compound  symmetry  system  functional  remark  highest-frequency Γ mode without LO–TO splitting [1/cm]  experiment
In3Al2P2Sb3  R3m  -1.5% biaxial strain in the (0001) plane  GAM  without LO-TO splitting  403  -
ZB InP  -  +2% biaxial strain in the (110) plane, other dimensions held  LDA  without LO-TO splitting  293  InP (F-43m): highest zone-centre phonon = 304 cm⁻¹ (at room temperature, by Raman scattering, on a single crystal)
CaHfSi2O7  C2  -  r2SCAN+D3(BJ)  without LO-TO splitting  1039  -
TiP  P-6m2  -  HSE06  without LO-TO splitting  343  -
LiAgGa2Te4  I-4  +3.6% uniaxial strain along [110], other dimensions held  PBEsol  without LO-TO splitting  301  -
ReSn2S2Se4  P3m1  -  rVV10  without LO-TO splitting  302  -
SnBr3  C2/m  -  HSE06+D3  without LO-TO splitting  269  -
TiNbCu2  P4/mmm  -  PET-OMAD-S (machine-learned potential)  without LO-TO splitting  254  -